First-principles data

cesium yttrium cadmium bromide (CsYCdBr6) (P312, no. 149), (11-20) surface plane, 7.2 Å thick layer
functional: PET-OMAD-S (machine-learned potential)
surface energy: 0.10 J/m^2

Mg3CuAl3Ge2 (P-62m)
functional: PBEsol
ΔE_f: -0.19 eV/atom

strontium vanadium oxide (SrV3O7) (Pmmn, no. 59), Nb incorporated on the vanadium sublattice (9-fold site), 1 out of 12
functional: PBEsol
total spin moment per cell: 12 μ_B
maximum site-projected spin moment: 0.766 μ_B

Ba2PI (R-3m, no. 166)
functional: PBEsol
bulk elastic modulus: 29 GPa

aluminum gallium telluride (AlGaTe5) (Cmc21, no. 36)
functional: LDA
remark: doubtful: it includes the strain energy of another functional's geometry
ΔE_f: -0.23 eV/atom

Cu5Au3In intermetallic (Imm2, no. 44)
functional: SOGGA
ΔE_f: -0.05 eV/atom

NbTi2C3 (P-3m1), (10-10) surface, 10.7 Å film
functional: OFR2
near-Fermi-level density of states (DOS, window half-width ≈ 0.2 eV): 0.282 states/eV per atom

(010)-oriented In2B2PAs3 surface (Cm, no. 8), 3.7 Å thick layer
functional: LDA
theoretical lowest direct bandgap: 1.195 eV

IrCu7 (Fm-3m)
functional: r2SCAN
lattice parameter along the a axis: 7.248 angstrom

Ge9Si5 (Cm), neutral Si vacancy (site 1 of 5), 42-atom cell, Si-rich
functional: LDA
remark: doubtful: it includes the strain energy of another functional's geometry
defect formation energy: 2.78 eV

InTe (R-3m), sheet, 1 layer
functional: HSEsol
theoretical lowest direct bandgap: 2.083 eV
direction-averaged hole mass m_h (harmonic mean): 3.270 m_e
measured: InTe (P63/mmc): band gap 1.8 eV (film, 2 layers, scanning tunnelling spectroscopy)

RbTaP2O8 (C2/m), neutral Ta interstitial, 36-atom cell
functional: DD-r²SCANH
remark: doubtful
theoretical largest E_g near the Fermi energy: 3.131 eV

La2PtCu3Al4 intermetallic (C222, no. 21), Sn incorporated on the Al sublattice (site 2 of 3), 1 out of 12
functional: r2SCAN
near-Fermi-level density of states (DOS, window half-width ≈ 0.4 eV): 0.570 states/eV per atom

(110)-oriented Ag2CdSiSe2Te2 surface (Fmm2, no. 42), 15.1 Å thick layer
functional: PBEsol
E_vac − E_VBM: 5.25 eV

Mg2Pd3Zn4 intermetallic (C2/m, no. 12), (001) surface plane, 15.0 Å thick layer
functional: vdW-DF-cx
electron work function: 4.28 eV

(010)-oriented Ag2SnSe2Te surface (Cmc21, no. 36), 11.3 Å thick layer
functional: HSE06
E_vac − E_VBM: 5.76 eV

zinc molybdate (P2/c, no. 13), Mg incorporated on the Zn sublattice, 1 out of 8
functional: r2SCAN
ΔE_sub: -3.03 eV

(0001)-oriented cobalt surface (P6/mmm, no. 191), 6.4 Å thick layer
functional: HSE06
remark: doubtful: the run may have ended in a false, metastable or unconverged electronic or spin state
net spin moment: 2.02 μB per atom

Al2SSe2 (I41md, no. 109), Cl incorporated on the S sublattice, 1 out of 6
functional: DD-PBE0
remark: doubtful: a missing or small moment may come from starting with too little spin, or none
theoretical largest E_g near the Fermi energy: 2.773 eV
total spin moment per cell: 0.000 μ_B
maximum site-projected spin moment: 0.000 μ_B

LaSeO3F (P21/m, no. 11)
functional: PBEsol
bulk elastic modulus: 38 GPa

Ga2SeS (R3m), sheet, 4 layers
functional: r²SCAN+D3(BJ)
conduction-band effective mass: 0.42 m_e

Sc5GeSe3S2 (Cm, no. 8)
functional: LDA
near-Fermi-level density of states (DOS, window half-width ≈ 0.4 eV): 0.239 states/eV per atom

V (Im-3m), Bi substituting for V, 1 in 32
functional: r²SCAN+D3(BJ)-ATM+SOC
near-Fermi-level density of states (DOS, window half-width ≈ 0.4 eV): 1.373 states/eV per atom

CaZnAsH (R-3m, no. 166)
functional: r²SCAN+D3(BJ)
theoretical largest E_g near the Fermi energy: 1.081 eV
theoretical gap between the highest occupied and lowest unoccupied levels: 1.081 eV